r2SCAN gives D023 hafnium trialuminide (biaxial ε∥ = +3%, (110) plane) a density of states within about 0.2 eV of the Fermi level of 0.261 states/eV per atom, an energy relative to the unstrained cell of 24.88 meV/atom and a mean in-plane stress, positive in tension of 7.427 GPa.
PBEsol gives CoCu3Al3 in Imm2 (+1.5% biaxial strain in the (100) plane) a density of states within about 0.2 eV of the Fermi level of 0.388 states/eV per atom and an energy relative to the unstrained cell of 3.094 meV/atom.
LDA gives B2 YZn in Pm-3m a density of states within about 0.2 eV of the Fermi level of 1.165 states/eV per atom, a mean Fermi velocity of 2.932 10⁵ m/s, a Drude plasma energy (mean over directions) of 4.144 eV and a resistivity times mean free path, ρλ (mean over directions) of 10.30 10⁻¹⁶ Ω m².
GFN1-xTB (tight binding) gives AlB4N4P in R3m, rhombohedral a density of states within about 0.2 eV of the Fermi level of 0.046 states/eV per atom.
LDA predicts that cubic perovskite NbO3Sr in Pm-3m, cubic (remark: doubtful) has a density of states within about 0.2 eV of the Fermi level of 0.247 states/eV per atom.
revTPSS predicts that CGe3Sn4 in P-43m, cubic (remark: doubtful) has a density of states within about 0.2 eV of the Fermi level of 0.119 states/eV per atom.
PBEsol predicts that FeVO4 (iron vanadate) in Cmmm, orthorhombic has a density of states within about 0.2 eV of the Fermi level of 0.689 states/eV per atom, a spin polarisation near the Fermi level of -67.05 % and a largest spin moment on one atom of 1.343 μB. When FeVO4 (P-1) is measured, the ordered moment is 4.51 μB (for Fe, the largest of three sites, along the ellipse's major axis, at 2 K, by neutron diffraction).
r2SCAN gives fluorite iridium oxide a density of states within about 0.2 eV of the Fermi level of 0.448 states/eV per atom and a mean Fermi velocity of 4.724 10⁵ m/s.